Experiment gives Zr2Te4O11Br2 (P-1) a volume of 17.41 Å³/atom (100 K, diffraction). Within r2SCAN+rVV10, triclinic Zr₂Te₄O₁₁Br₂ (No. 2) is found to have an atomic volume of 17.4 Å3/atom.
Rh3PbB2 (P6/mmm) was studied in r2SCAN+rVV10, where its atomic volume equals 13.3 Å3/atom.
When TaO2 (I41/a) is measured, the volume is 11.31 Å³/atom (diffraction). Within DFT (r2SCAN), TaO2 (I41/amd) is found to have an atomic volume of 11.7 Å3/atom.
Measurements on In2S3 (R-3c) find a volume of 21.83 Å³/atom (diffraction). Within hybrid DFT (HSE06), orthorhombic indium sulfide (In₂S₃) (No. 44) is found to have an atomic volume of 27.3 Å3/atom.
Within DFT (r2SCAN), Pa2PbC (P63/mmc) is found to have an atomic volume of 21.6 Å3/atom.
rhombohedral HgMnO₃ (No. 167) was studied in r2SCAN+U, where its atomic volume equals 10.7 Å3/atom.
Within r2SCAN+rVV10, monoclinic YCCl (No. 12) is found to have an atomic volume of 19.7 Å3/atom.
cubic KCaRhH₆ (No. 216) was studied in DFT (LDA), where its atomic volume equals 11.0 Å3/atom.
cubic Sr₃SnS₄ (No. 221) was studied in r2SCAN+rVV10, where its atomic volume equals 26.5 Å3/atom.
As measured, YCd3 (Fm-3m) has a volume of 25.45 Å³/atom (diffraction). cubic YCd₃ (No. 221) was studied in DFT (PBE), where its atomic volume equals 24.3 Å3/atom.
Within DFT (PBEsol), ThCr2Si2-type BaRh₂As₂ is found to have an atomic volume of 20.6 Å3/atom.
Within r2SCAN+rVV10, monoclinic Li₄Ge₃Te₆ (No. 5) is found to have an atomic volume of 26.3 Å3/atom.
orthorhombic PbLuInS₄ (No. 62) was studied in DFT (r2SCAN), where its atomic volume equals 23.0 Å3/atom.
Within DFT (r2SCAN), half-Heusler MgNiBi (No. 216) is found to have an atomic volume of 19.9 Å3/atom.
tetragonal Cs₂NaSbSe₄ (No. 121) was studied in DFT (PBEsol), where its atomic volume equals 34.1 Å3/atom.
When NaAu(SO4)2 (P21/c) is measured, the volume is 13.67 Å³/atom (diffraction). monoclinic NaAu(SO₄)₂ (No. 14) was studied in DFT (r2SCAN), where its atomic volume equals 13.7 Å3/atom.
orthorhombic CsRbAuF (No. 63) was studied in r2SCAN+rVV10, where its atomic volume equals 31.7 Å3/atom.
NaBiNb2S4 (R-3m) was studied in r2SCAN+rVV10, where its atomic volume equals 19.6 Å3/atom.
Within DFT (PBEsol), cubic Ti₃In (No. 223) is found to have an atomic volume of 17.4 Å3/atom.
Experimentally, TiSb (P63/mmc) has a volume of 22.91 Å³/atom (diffraction). Within DFT (r2SCAN), NiAs-type titanium monoantimonide is found to have an atomic volume of 22.0 Å3/atom.
Ta2WAlC2 (P63/mmc) was studied in DFT (r2SCAN), where its atomic volume equals 13.0 Å3/atom.
tetragonal OsGa₃ (No. 136) was studied in DFT (r2SCAN), where its atomic volume equals 17.8 Å3/atom.
trigonal Li₃Tc₂Si₄ (No. 164) was studied in DFT (PBEsol), where its atomic volume equals 13.3 Å3/atom.
cubic Tl₂MnVCl₆ (No. 225) was studied in r2SCAN+U+rVV10, where its atomic volume equals 24.5 Å3/atom.